Computed values

Task: estimate the DFT (r2SCAN) result for tetragonal Pb3In2O5F2 [No. 139].
Answer: formation enthalpy -1.7 eV atom⁻¹

Task: estimate the DFT-PBE result for orthorhombic YNiGa4 [No. 63].
Answer: formation enthalpy -0.5 eV atom⁻¹

Task: estimate the MACE-MPA-0 (machine-learned potential) result for cubic BaSnN3 [No. 221].
Answer: formation enthalpy 0.5 eV atom⁻¹

Task: estimate the DFT-PBE result for cubic Cr3Si (trichromium silicide) [No. 225] (remark: doubtful).
Answer: formation enthalpy -0.2 eV atom⁻¹
In the lab, Cr3Si (Pm-3n) shows a formation enthalpy of -30 kcal/mol (298 K).

Task: estimate the DFT (LDA) result for monoclinic Cs4Sb3Cl3 [No. 8] (remark: doubtful: it includes the strain energy of another functional's geometry).
Answer: formation enthalpy -1.1 eV atom⁻¹

Q: What does DFT-PBEsol give for cubic RbNaSe [No. 216]?
A: The formation enthalpy is -1.0 eV atom⁻¹.

Task: estimate the PET-OMat-S (machine-learned potential) result for monoclinic ordered In0.5Ga0.5N [No. 8].
Answer: formation enthalpy -0.2 eV atom⁻¹

Task: estimate the DFT-PBE result for Pt3Se4Te2 [P-3m1] (P-3m1 order with 67% unlike pairs) (remark: doubtful: it includes the strain energy of another functional's geometry).
Answer: formation enthalpy -0.4 eV atom⁻¹

Task: estimate the DFT-PBEsol result for trigonal LiAgB2C2 [No. 164].
Answer: formation enthalpy 0.0 eV atom⁻¹

Q: What does PBE+D3(BJ) give for hexagonal TaSe2 (tantalum diselenide) [No. 194]?
A: The formation enthalpy is -0.8 eV atom⁻¹.

Task: estimate the DFT (LDA) result for trigonal PtSn2 [No. 157].
Answer: formation enthalpy -0.4 eV atom⁻¹

Q: What does vdW-DF-C09 give for gamma-silicon nitride?
A: The formation enthalpy is -1.4 eV atom⁻¹.
Measurements on Si3N4 (Fd-3m) find a formation enthalpy of -776 kJ/mol, or -1.149 eV/atom (powder, oxide melt drop solution calorimetry).

Q: What does DFT-PBEsol give for tetragonal Li2Fe2PAs [No. 99]?
A: The formation enthalpy is -0.6 eV atom⁻¹.

Task: estimate the revPBE result for TiZr2O6 [Immm] (remark: doubtful: it includes the strain energy of another functional's geometry).
Answer: formation enthalpy -3.0 eV atom⁻¹

Q: What does DFT-PBE give for orthorhombic AgTa3O8 [No. 59] (remark: doubtful: it includes the strain energy of another functional's geometry)?
A: The formation enthalpy is -2.6 eV atom⁻¹.

Task: estimate the DFT (LDA) result for cubic PdNi [No. 221] (remark: doubtful: it includes the strain energy of another functional's geometry).
Answer: formation enthalpy 0.2 eV atom⁻¹